Calculated properties

| Compound | Space group | System | Functional | Remark | Result | measured |
|---|---|---|---|---|---|---|
| Tl₂GeSe₃ | #2 | - | B3PW91 | - | calculated bandgap energy 1.87 eV | band gap 1.7 eV (triclinic) |
| Mo₂TiHfSi₄ | #25 | - | r²SCAN | - | electronic density of states near the Fermi level (within about 0.2 eV) 0.423 states/eV per atom | - |
| Hf₄N₃ | #12 | - | PET-MAD-S 1.6 (machine-learned potential) | without LO-TO splitting | highest optical phonon frequency at Γ 553 cm^-1 | - |
| Bi₂ZrTi₃P₂ | #187 | at 2.5 GPa | HSE12s+SOC | - | calculated bandgap energy 0.00 eV | - |
| Mg₂Sn₃Se₂Te₃ | #71 | - | r²SCAN | - | volume per atom 28.1 Å³/atom | - |
| MoCoCu2 | P4/mmm | - | PBEsol | - | calculated bandgap energy 0.00 eV | - |
| N | #71 | at 6 GPa | DD-r2SCANH | - | calculated direct band gap 12.61 eV | N2 (Pa-3): optical gap 8.5 eV (film, 6 K, VUV absorption) |
| Y3TaO7 | Cmcm | +4.5% shear strain between [001] and [100] | HSE06 | - | calculated bandgap energy 5.05 eV | - |
| Fe₉PdPt₂ | #123 | -1.5% uniaxial strain along [001] | r²SCAN | - | electronic density of states near the Fermi level (within about 0.4 eV) 0.845 states/eV per atom; spin polarisation in the vicinity of the Fermi level -68.23 %; maximum spin magnetic moment on a single atom 2.984 Bohr magnetons | - |
| MgSc3Pt2 | P4/mmm | - | PET-OMat-S (machine-learned potential) | - | volume per atom 19.5 Å³/atom | - |
| TaMo₂TiSi₄ | #25 | - | PBEsol | doubtful | electronic density of states near the Fermi level (within about 0.2 eV) 0.436 states/eV per atom | - |
| Yb₄P₂O | #139 | - | MACE-MPA-0 (machine-learned potential) | without LO-TO splitting | highest optical phonon frequency at Γ 420 cm^-1 | - |
| AuPd₇ | #225 | - | PET-MAD-S 1.6 (machine-learned potential) | - | volume per atom 15.3 Å³/atom | - |
| In5AlSb3As3 | P3m1 | - | MACE-MPA-0 (machine-learned potential) | - | lowest ω_opt(Γ) (< 0 if imaginary) 23.77 cm^-1 | - |
| CH₃SiNO | #62 | at 2 GPa | HSE06+D3(BJ) | - | volume per atom 10.7 Å³/atom | - |
| AgIr₂Mg₆ | #164 | - | HSE06 | - | lowest ω_opt(Γ) (< 0 if imaginary) 49.83 cm^-1 | - |
| Mg2GaSbN4 | Pmc21 | - | PET-MAD-S 1.6 (machine-learned potential) | - | G_H 71.40 GPa; polycrystalline Young's modulus (Hill) 181.5 GPa; highest Gamma-point phonon wavenumber of the calculated cell 725.4 cm^-1; E − E(Pmn21 ordering) 58.45 meV/atom; Poisson's ratio (Voigt–Reuss–Hill average) 0.271; longitudinal sound velocity v_l (polycrystalline) 6.945 km s⁻¹ | - |
| C₁₁H₁₂FAtN₄O₃ | #1 | - | revM11 | - | calculated bandgap energy 9.20 eV | - |
| GaCu₂Ca | #166 | - | HSE06 | - | formation energy per atom -0.28 eV atom⁻¹ | - |
| Mn₉Sc₂Tb₃Si₇ | #6 | - | PBE | - | formation energy per atom -0.44 eV atom⁻¹ | - |
| P2Se | P-3m1 | - | r2SCAN+rVV10 | - | volume per atom 19.6 Å³/atom | - |
| PtLi7 | Fm-3m | - | vdW-DF-cx | - | electronic density of states near the Fermi level (within about 0.2 eV) 0.349 states/eV per atom | - |
| CoAg4Cu3 | P3m1 | -0.75% biaxial strain in the (10-10) plane | LDA | - | electronic density of states near the Fermi level (within about 0.2 eV) 0.554 states/eV per atom; spin polarisation in the vicinity of the Fermi level -46.83 %; maximum spin magnetic moment on a single atom 1.723 Bohr magnetons | - |
| NpCl₃ | #176 | +1% uniaxial strain along [0001] | PBEsol | - | mean transverse normal strain -0.413 % | - |
| Pb₃STe₂ | #71 | -1.5% biaxial strain in the (010) plane | mTASK | doubtful | electron band mass 0.19 m_e | - |
| Al₂Fe₇ | #164 | - | PBEsol+SOC | - | electronic density of states near the Fermi level (within about 0.2 eV) 0.868 states/eV per atom; maximum spin magnetic moment on a single atom 2.265 Bohr magnetons; maximum absolute local orbital moment 0.063 Bohr magnetons | - |
| C₃₀H₁₅IN₉ | #1 | at 4 GPa | rVV10 | - | volume per atom 9.9 Å³/atom | C30H15IN9 (P1) at ambient pressure: volume 12.37 Å³/atom (298 K, diffraction) |
| Mg₂Ge₂Se₃Te₃ | #8 | +2% biaxial strain in the (001) plane | r2SCAN+rVV10 | doubtful: the cell's symmetry or starting geometry may have kept it from a lower structure | total energy per atom referenced to zero strain 3.938 meV/atom; mean in-plane normal stress in the tension-positive convention -0.513 GPa | - |
| Rb2CaMgSb2 | P-4m2 | - | SCAN0 | - | calculated direct band gap 2.702 eV | - |
| Ta₂InAlO₈ | #8 | - | r²SCAN | - | formation energy per atom -2.87 eV atom⁻¹ | - |
| WNb₂ZrC₄ | #12 | - | HISS | - | electronic density of states near the Fermi level (within about 0.2 eV) 0.293 states/eV per atom | - |
| SnCs₂O₂ | #2 | - | PBEsol | - | volume per atom 27.2 Å³/atom | - |